hexaboron monoxide in R-3m, rhombohedral (-1.5% uniaxial deformation along [0001]) was studied in SCAN, where its calculated band gap equals 2.2 eV.

Within MACE-MPA-0 (machine-learned potential), strontium hafnium niobium oxide (Sr3Hf2NbO9) in P4/mmm, tetragonal is found to have a shear modulus (Hill average) of 88.98 GPa, a Young's modulus (Hill average) of 226.2 GPa, an elastic constant C11 of 335.8 GPa, an elastic constant C12 of 75.84 GPa, an elastic constant C13 of 80.77 GPa and an elastic constant C33 of 334.1 GPa.

manganese gallium aluminum germanide (Mn2GaAlGe2) in P4mm, tetragonal was studied in MACE-MPA-0 (machine-learned potential), where its bulk modulus equals 100 GPa.

Within PET-MAD-S 1.6 (machine-learned potential), siegenite (CoNi2S4) (-1% (100) biaxial strain) is found to have an energy relative to the unstrained cell of 1.842 meV/atom and a mean in-plane stress, positive in tension of -2.091 GPa.

BiSb3Pb4O14 in R-3m was studied in HSE06@PBE, where its calculated band gap equals 2.2 eV.

titanium tantalum silicide (Ti3TaSi4) in Pmmm, orthorhombic was studied in PW91, where its calculated band gap equals 0.0 eV.

C-type lanthanum sesquioxide was studied in MACE-MPA-0 (machine-learned potential), where its formation energy equals -3.6 eV/atom. Experimentally, La2O3 (trigonal, P-3m1) has a formation enthalpy of -1793 kJ/mol.

copper nickel gallium selenide (CuNi4GaSe8) in F-43m, cubic (+1.5% (110) biaxial strain) was studied in MACE-MPA-0 (machine-learned potential), where its energy relative to the unstrained cell equals 3.080 meV/atom and its mean in-plane stress, positive in tension equals 1.689 GPa.

Within PBEsol, dysprosium orthotantalate in P2/c, monoclinic (-1% uniaxial deformation along [010]) (remark: not the ground state) is found to have a longest distance from Ta to its first shell of neighbours of 2.186 Å and a mean transverse strain of 0.231 %.

molybdenum hemicarbide in Pbcn, orthorhombic (+1% (001) biaxial strain, out-of-plane dimension fixed) was studied in LDA, where its density of states within about 0.4 eV of the Fermi level equals 0.570 states/eV per atom, its energy relative to the unstrained cell equals 5.665 meV/atom and its mean in-plane stress, positive in tension equals 7.281 GPa.

NaBiTi2O6 in R3 (+1.6% uniaxial strain along [0001], other dimensions held) was studied in PBEsol, where its static dielectric constant equals 70. Measurements on unstrained Bi0.5Na0.5TiO3 (alloy, rhombohedral perovskite, R3c) find a static permittivity of 525 (ceramic, at 1 MHz).

Within PBEsol, Ag2Li2Ta3NbO12 in R3 (+0.8% biaxial strain in the (0001) plane) is found to have a volume of 12 Å³/atom.

Within LAK, the Co-Ag compound CoAg in R-3m, rhombohedral is found to have a density of states at the Fermi level of 0.470 states/eV per atom, a mean Fermi velocity of 5.968 10⁵ m/s, a spin polarisation near the Fermi level of -46.40 % and a largest spin moment on one atom of 2.095 μB.

Zr2AlBiTe2 in P-4m2 was studied in MACE-MPA-0 (machine-learned potential), where its lowest optical phonon at the zone centre (negative if imaginary) equals 69.28 cm⁻¹.

TiSnSi2O8 in Immm, orthorhombic was studied in PBE, where its lattice constant a equals 5.767 Å, its lattice constant b equals 6.332 Å, its lattice constant c equals 6.436 Å, its density equals 4.956 g/cm³ and its mean distance to the nearest neighbour equals 1.848 Å.

Within PBEsol, In2GeSiO7 in Cm is found to have a volume of 12 Å³/atom.

Within LDA, beta′-CuZn is found to have a density of states within about 0.2 eV of the Fermi level of 0.244 states/eV per atom and a mean Fermi velocity of 13.58 10⁵ m/s.

hexagonal zinc telluride in P63mc, hexagonal was studied in PBEsol (remark: doubtful), where its static dielectric constant equals 11. As measured, ZnTe (cubic, F-43m) has a static permittivity of 10.4 (300 K).

elemental silicon-XII (+2% (0001) biaxial strain) was studied in LDA, where its volume equals 18 Å³/atom. Experimentally, unstrained Si (Fd-3m) has a volume of 20.02 Å³/atom (diffraction).

Within r²SCAN+D3(BJ), hafnium zirconium titanium selenide (Hf2ZrTiSe8) in P-3m1, trigonal (+2.4% (0001) biaxial strain) is found to have a lattice constant a of 3.800 Å, a lattice constant c of 24.27 Å, a density of 6.171 g/cm³, a mean distance to the nearest neighbour of 2.662 Å, a shortest distance from Ti to its first shell of neighbours of 2.608 Å and a longest distance from Ti to its first shell of neighbours of 2.608 Å.

MgCdSn2O6 in R3 (-0.75% biaxial strain in the (10-10) plane) was studied in PBEsol, where its hole mass (harmonic mean over directions) equals 2.153 m_e, its energy relative to the unstrained cell equals 1.128 meV/atom and its mean in-plane stress, positive in tension equals -1.745 GPa.

Within HSE06@PBE, a 2D sheet of lead phosphide (PbP) is found to have an electron affinity of 4.5 eV.

PtPd2 in Immm was studied in LDA, where its density of states within about 0.2 eV of the Fermi level equals 1.905 states/eV per atom and its mean Fermi velocity equals 3.007 10⁵ m/s.

Within PBE, indium aluminum nitride (InAlN2) in P3m1, trigonal (-1% (0001) biaxial strain) is found to have an energy relative to the unstrained cell of 2.445 meV/atom and a mean in-plane stress, positive in tension of -3.014 GPa.